| formula | symmetry | system | theory | volume per atom [A^3/atom] | lab value |
|---|---|---|---|---|---|
| C$_{18}$H$_{10}$Cl$_2$ | P-1 | at 3 GPa | rVV10 | 9.1 | C18H10Cl2 (P-1) at ambient pressure: volume = 10.80 Å³/atom (293 K, diffraction) |
| Co3 Fe1 Ni3 | R3m | - | DFT (PBEsol) | 10.5 | - |
| Hf1 Mo1 Nb1 | P4/nmm | - | DFT (PBEsol) | 17.9 | - |
| Fe5S6 | P-31c | - | DFT (PBEsol) | 12.7 | - |
| URe2 | Cmcm | - | MACE-MPA-0 (machine-learned potential) | 18.1 | volume = 18.12 Å³/atom (diffraction) |
| Cu1 La1 O8 S1 Se1 | P3m1 | - | DFT (PBEsol) | 14.1 | - |
| Cr1 Hf4 Ti1 | Amm2 | - | r2SCAN meta-GGA | 19.6 | - |
| N2 Zn3 | P-3m1 | - | r2SCAN meta-GGA | 11.0 | - |
| Ca2 Hf1 S4 | Pbam | - | DFT (PBEsol) | 21.9 | - |
| Ta3Co5 | Cmmm | - | r2SCAN meta-GGA | 12.9 | - |
| Ag3PSe4 | Pmn21 | +3% biaxial strain in the (001) plane | PET-OMat-S+D3(BJ) (machine-learned potential) | 24.4 | - |
| In1 Sb1 Sn1 | P6$_3$mc | - | TM | 28.2 | - |
| Co1 Pb1 Rh2 | I4/mmm | - | PET-OMat-S (machine-learned potential) | 15.6 | - |
| In4SiO8 | C2/m | - | SevenNet-0 (machine-learned potential) | 13.7 | - |
| LaPdCuZn | R3m | - | r2SCAN+rVV10 | 19.7 | - |
| Cd1 Hg2 Mg1 Te4 | P3m1 | - | r2SCAN meta-GGA | 35.1 | - |
| C$_6$H$_{12}$N$_2$Te$_4$ | P-1 | - | rVV10 | 13.4 | - |
| C2 Hf1 N2 W3 | C2/m | - | HISS | 10.6 | - |
| Zr2Sn3Se10 | C2/m | +1.6% uniaxial strain along [010] | r2SCAN+D3(BJ) | 26.4 | - |
| Al6 Ir1 Ni4 Rh1 | I4mm | - | DFT (PBEsol) | 12.3 | - |
| ilmenite-type MgGeO$_3$ | R-3 | +0.5% uniaxial strain along [0001] | DFT (PBEsol) | 9.8 | unstrained MgGeO3 (R-3): volume = 9.67 Å³/atom (diffraction) |
| YTiMoIr2 | I-4m2 | - | HSE03 | 19.1 | - |
| La4 P1 Te3 | Cmmm | - | DFT (PBEsol) | 31.2 | - |
| Ni1 Pt5 Sb1 | P4/mmm | - | PET-OMat-S (machine-learned potential) | 16.8 | - |